rhombohedral CsLi$_{2}$BiBr$_{6}$ in No. 148, (11$\bar{2}$0) face, film thickness 6.9 Å by DFT (r2SCAN) → surface energy γ 0.13 J/m^2
Cd3Hg3Zn2Se8 in Cmm2, Sb substituting for Se (next to 2 Cd, 1 Hg and 1 Zn), 1 in 16 by AM05 (remark: doubtful: it includes the strain energy of another functional's geometry) → substitution energy E$_{sub}$ 1.84 eV
trigonal Cd$_{5}$ZnSe$_{6}$ in No. 157, (10$\bar{1}$0) face, film thickness 6.4 Å by PET-MAD-S 1.6 (machine-learned potential) → surface energy γ 0.37 J/m^2
tetragonal AgGa$_{6}$Sn in No. 123, Mg incorporated on the Ag sublattice, substitution level 1/4 by DFT (r2SCAN) → a-axis lattice constant 4.313 Å, cell parameter along the c axis 8.230 Å, average of the 12 shortest interatomic distances from the doping site 2.976 Å, ΔV/V (per-atom volumes) 0.413 %
monoclinic CeY$_{3}$S$_{6}$ in No. 11, (010) face, film thickness 5.9 Å by hybrid DFT (HSE06) → net spin moment 0.10 μB/atom
tetragonal La$_{2}$Pt$_{3}$AgGe$_{4}$ in No. 115, neutral Ge-on-Pt antisite (5-fold site), 30-atom supercell, elemental reference states by OFR2 (remark: doubtful: it includes the strain energy of another functional's geometry) → ΔE$_{f}$ 1.58 eV
orthorhombic BaCu$_{2}$Al$_{3}$ in No. 63, neutral Cu vacancy, 24-atom supercell, elemental reference states by PET-OMat-S (machine-learned potential) → ΔE$_{f}$ 1.37 eV
trigonal MgZnSe$_{2}$ in No. 156 by DFT (r2SCAN) → a-axis lattice constant 4.097 Å, cell parameter along the c axis 20.16 Å
orthorhombic Ba$_{4}$SeTe$_{3}$ in No. 65, neutral H interstitial, 32-atom supercell, elemental reference states by DFT-PBEsol (remark: doubtful) → ΔE$_{f}$ 1.40 eV
rhombohedral NaBa$_{3}$BiO$_{6}$ in No. 167, Cd incorporated on the Na sublattice, substitution level 1/4 by DFT (LDA) → calculated widest band gap in the vicinity of the Fermi level 1.740 eV, calculated energy separation between the highest filled and lowest empty states 0.000 eV
tetragonal MoPt$_{2}$Ag in No. 123, (110) face, film thickness 5.9 Å by r2SCAN+SOC → surface energy γ 2.18 J/m^2
Ta$_{4}$Ga$_{2}$C, (100)-oriented film, roughly 7 angstroms thick, using the ordered phase's crystallographic axes, outermost tantalum atoms replaced by niobium by rMS-RPBEl → calculated band gap 0.00 eV
Be3ZnTe3S in R3m by DFT (r2SCAN) → atomic volume 21.7 A^3/atom
monoclinic BiGaO$_{3}$ in No. 14, (001) face, film thickness 11.3 Å by hybrid DFT (HSE06) → IP 6.44 eV
monoclinic CuBi$_{3}$O$_{6}$ in No. 10 by hybrid DFT (HSE06) → calculated energy separation between the highest filled and lowest empty states 1.488 eV
trigonal HfMn$_{8}$Al$_{3}$ in No. 156, Sn incorporated on the Al sublattice (next to 3 Al, 1 Hf and 12 Mn), substitution level 1/9 by DFT (r2SCAN) (remark: doubtful: the cells may be in different spin or electronic states, so their differences needn't come from the stated change) → a-axis lattice constant 4.946 Å, cell parameter along the c axis 7.898 Å, average of the 16 shortest interatomic distances from the doping site 2.950 Å, ΔV/V (per-atom volumes) 0.086 %
triclinic Sc$_{2}$BiSbTe$_{6}$ in No. 1, Ti incorporated on the Sc sublattice (site 2 of 2), substitution level 1/6 by r2SCAN+D3(BJ) → total spin moment per cell 1 μB, highest spin moment of any atom 0.940 μB
trigonal CdI$_{2}$ in No. 164 by HSE03 → calculated E$_{g}$ (direct) 3.251 eV, hole effective mass (harmonic mean over directions) 0.913 mₑ [observed: CdI2 (P63mc): smallest direct gap = 3.8 eV (at an unstated temperature, by optical reflectivity, on a single crystal)]
monoclinic Pd$_{4}$Cd$_{4}$Bi in No. 12 by MACE-MPA-0 (machine-learned potential) → atomic volume 19.0 A^3/atom
monoclinic Ca$_{3}$Cu$_{7}$Ga$_{2}$ in No. 12, neutral Cu vacancy (7-fold site), 36-atom supercell, elemental reference states by DFT (r2SCAN) → ΔE$_{f}$ 0.85 eV
hexagonal Y$_{2}$TeSe in No. 194 by OFR2 (remark: doubtful: it includes the strain energy of another functional's geometry) → formation enthalpy -1.74 eV atom⁻¹
tetragonal ZrTe in No. 129, 2D sheet, 2 layers thick by LDA (VWN) → calculated band gap 0.00 eV
tetragonal Nb$_{3}$B$_{2}$ in No. 127, Mo incorporated on the Nb sublattice (6-fold site), substitution level 1/18 by optB88-vdW → average DOS within approximately ±0.4 eV of the Fermi level 0.311 states/eV per atom
Zr3SSe5 in P3m1, Nb substituting for Zr (site 1 of 3), 1 in 12 by SevenNet-0+D3(BJ) (machine-learned potential) → substitution energy E$_{sub}$ 1.96 eV